According to LDA, InS in F-43m (remark: doubtful: it includes the strain energy of another functional's geometry) has an energy relative to the P63/mmc phase of 320.4 meV/atom.
According to vdW-DF, rutile SnO2 in P42/mnm (remark: doubtful) has an elastic tensor component C11 of 108.3 GPa, an elastic tensor component C12 of 168.2 GPa, an elastic tensor component C13 of 98.79 GPa, an elastic tensor component C33 of 310.2 GPa and an elastic tensor component C44 of 68.39 GPa. Experimentally, it has a C11 of 261.7 GPa (single crystal), a C12 of 177.2 GPa (single crystal), a C13 of 156 GPa (single crystal, ultrasonic pulse superposition), a C33 of 449.6 GPa (cassiterite (rutile structure), 298 K) and a C44 of 103.1 GPa (single crystal, 300 K).
According to PBE, TiGeO4 in P-421m has a lowest optical phonon frequency at Γ (imaginary shown as negative) of 20.20 cm-1, a mean electronic dielectric constant ε∞ of 6.252 and an isotropically averaged refractive index n(λ → ∞) of 2.500.
At the r2SCAN level, Ti3MoCN in Imm2 ([010] axis strained uniaxially by +1.5%) shows a maximum first-shell N–neighbour separation r_max of 2.161 Å and an average strain perpendicular to the loading direction of -0.299 %.
At the PBEsol level, ordered W0.75Mo0.25 in P2/m ([100] axis strained uniaxially by +0.75%) shows an atomic volume of 15.7 Å3/atom.
According to PBE+D3(BJ), CdTeMoO6 in P-421m (+2% equibiaxial strain in (001), other strain components zero) has a strain energy Es of 6.397 meV/atom and an average in-plane stress (tensile positive) of 3.434 GPa.
At the PBE level, SnF2 in P41212 (-1% biaxial strain in the (110) plane) shows a lowest optical phonon frequency at Γ (imaginary shown as negative) of 33.91 cm-1, a mean electronic dielectric constant ε∞ of 3.265 and an isotropically averaged refractive index n(λ → ∞) of 1.807.
At the LDA level, a nanosheet of Hf3S5Se shows a theoretical bandgap energy of 0.89 eV.